Calculated properties

GGA-PBE predicts that rocksalt yttrium nitride [Fm-3m] (+1.6% uniaxial strain along [110]) has a lowest zone-center optical phonon frequency (negative if imaginary) of 140.4 1/cm.
PBE+D3(BJ) gives trigonal CdZnTe2 [P3m1] a bulk modulus B_0 of 47 GPa.
r²SCAN gives rhombohedral BiAlO3 [R3c] (-2.25% biaxial strain in the (0001) plane, other dimensions held) an orientationally averaged effective hole mass (harmonic average) of 1.675 m0, a total energy per atom referenced to zero strain of 16.93 meV atom⁻¹ and an average in-plane stress (σ_xx + σ_yy)/2 (tensile > 0) of -10.99 GPa.
r²SCAN gives BiGa4AlN6 [P3m1] (remark: doubtful) a mean density of states in a window of roughly ±0.4 eV centred on E_F of 0.206 states/eV per atom.
HSE06@PBE predicts that Hf3SnO8 [Pmm2] (+2% uniaxial strain along [100]) has a calculated energy gap of 4.1 eV.
GGA-PBEsol predicts that rhombohedral CdTiO3 (cadmium titanate) [R3c] (on the lattice of ZnTiO3) has a calculated minimum direct energy gap of 2.412 eV. Experimentally, unstrained CdTiO3 (Pnma) has a band gap of 2.8 eV (powder, diffuse reflectance).
PBE+D4 predicts that tetragonal CdZnSe2 [P-4m2] has a calculated minimum direct energy gap of 0.795 eV. Experimentally, CdZnSe2 (alloy, F-43m) has a band gap of 2.1 eV (experimental value quoted from Adachi's 2009 compilation).
GGA-PBE gives orthorhombic MgMn3F8 [Immm] an E_form of -2.7 eV/atom.
GGA-PBE gives MnRuCo2Pb2 [P-3m1] (+0.75% uniaxial strain along [1-100]) an average transverse strain of -0.283 %.
MACE-MPA-0 (machine-learned potential) predicts that trigonal Al2NP [P3m1] (remark: without LO-TO splitting) has a maximum zone-center phonon frequency (no LO-TO splitting) of 642 1/cm.
GGA-PBEsol gives orthorhombic Na2FBr [Pmmn] (-1.6% biaxial strain in the (100) plane) a calculated minimum direct energy gap of 3.309 eV.
GGA-PBEsol gives monoclinic InGa2Al2N5 [Cm] (+2.4% uniaxial strain along [001]) an a-axis length of 16.66 Å, a lattice parameter b of 3.178 Å, a unit-cell parameter c of 4.639 Å, a density ρ of 5.326 g/cc, an average nearest-neighbor distance ⟨d_NN⟩ of 1.930 Å and a shortest In–neighbor distance in the first coordination shell of 2.124 Å.